| crystal | space group | functional | lattice constant a [Å] | lattice constant b [Å] | lattice constant c [Å] | measured |
|---|---|---|---|---|---|---|
| MgH2MoO5 | P-1, triclinic | DFT (PBE) | 5.743 | 5.866 | 6.998 | a = 5.662, b = 5.861, c = 6.869 Å (diffraction, on the paper's own axes) |